DFT results

compound  symmetry  case  method  average volume per atom [Å^3/atom]  experimental value
K2V2B2O7  P-31c  -  PBE+U  15.7  -
ordered Sn₀.₂₅Ge₀.₅Si₀.₂₅O₂  Pm  -1.5% strain applied along the [010] axis  rigid-ion Morse (force field)  9.7  -
vanadium monoselenide  Cmcm  +1% equibiaxial strain in (001)  PBEsol  16.8  unstrained VSe (P63/mmc): volume 16.59 Å³/atom (diffraction)
R8 silicon  -  -  GFN1-xTB (tight binding)  19.9  Si (Fd-3m): volume 20.02 Å³/atom (298 K, diffraction)
delta-MgB₂H₈  -  +0.5% equibiaxial strain in (100)  r2SCAN  8.5  -
Ge2SbGaTe5  P3m1  +1% biaxial strain in the (0001) plane  rev-vdW-DF2  28.5  -
tetragonal lead(II) oxide  -  -  LDA  18.8  volume 19.64 Å³/atom (2 K, diffraction)
ordered In₀.₂₅Ga₀.₃₇₅Al₀.₃₇₅N  Pm  -3% equibiaxial strain in (001)  PBEsol  11.5  -